Calculated properties

DFT-PBE run on Hf2CN (space group C2/m), C2/m order finished: cell parameter a = 10.77 Å, b-axis lattice constant = 3.248 Å, length of lattice vector c = 9.214 Å, calculated density = 13.11 g/cc, mean nearest-neighbor separation = 2.263 Å, angle β between the conventional lattice vectors a and c = 115.4 degrees
DFT-r2SCAN run on Pb3Ti2SnO9 (space group Cm), +3% shear strain between [001] and [010] finished: directionally averaged hole effective mass (harmonic mean) = 0.641 m0, strain energy = 2.970 meV atom⁻¹, shear stress component = 2.427 GPa
GFN1-xTB (tight binding) run on rock-salt GaAs (space group Fm-3m) finished: bulk elastic modulus = 68 GPa; vs observed: GaAs (cubic, F-43m): bulk modulus 75 GPa
DFT-PBEsol run on Ag3LiS2 (space group Ibam), +0.75% uniaxial strain along [100] finished: V/N = 20.7 Å³/atom
DFT-r2SCAN run on KBiZr2O6 (space group C2/m), +0.75% biaxial strain in the (010) plane finished: strain energy = 1.022 meV atom⁻¹, mean biaxial stress (tension positive) = 1.196 GPa
EAM (force field) run on CoNi2Cu3 (space group Cm) (remark: without LO-TO splitting) finished: top zone-centre optical mode = 261 cm^-1
DFT-r2SCAN run on ZrV2SSe5 (space group P3m1), -1.2% biaxial strain in the (0001) plane finished: average DOS within approximately ±0.2 eV of the Fermi level = 0.397 states/eV per atom, spin polarization near EF = 66.87 %, maximum atom-resolved spin moment = 1.340 μB
WC run on WZrSeTe3 (space group P3m1) finished: average DOS within approximately ±0.2 eV of the Fermi level = 0.330 states/eV per atom
rev-vdW-DF2 run on SiC (space group P63/mmc) finished: V/N = 14.5 Å³/atom; vs observed: SiC (R3m): volume 10.34 Å³/atom (diffraction)
PET-OMat-S (machine-learned potential) run on TaWNi6 (space group P-6m2) finished: shear modulus (VRH average) = 93.62 GPa, E_VRH = 248.0 GPa, c11 = 388.2 GPa, c12 = 190.8 GPa, c13 = 143.7 GPa, c33 = 390.1 GPa
SevenNet-0+D3(BJ) (machine-learned potential) run on rock-salt MgSe finished: V/N = 20.1 Å³/atom
DFT-PBE run on CaZrRh6Si4 (space group P6/mmm) finished: formation energy per atom = -0.82 eV/atom
DFT-r2SCAN run on PtCu3 (space group C2/m), -1.5% biaxial strain in the (100) plane finished: average DOS within approximately ±0.2 eV of the Fermi level = 0.349 states/eV per atom, average band velocity magnitude at EF = 6.980 10⁵ m/s, strain energy = 6.514 meV atom⁻¹, mean biaxial stress (tension positive) = -5.452 GPa
PET-OMat-S (machine-learned potential) run on IrPtCu6 (space group P-6m2) finished: shear modulus (VRH average) = 53.60 GPa, E_VRH = 145.9 GPa, c11 = 261.6 GPa, c12 = 156.3 GPa, c13 = 115.1 GPa, c33 = 281.3 GPa
SevenNet-l3i5 (machine-learned potential) run on Sc2InAlO6 (space group R3), R3 order with 54% unlike pairs finished: V/N = 11.4 Å³/atom
DFT-PBEsol run on ScTiO3 (space group Pm-3m), at 4 GPa finished: V/N = 10.8 Å³/atom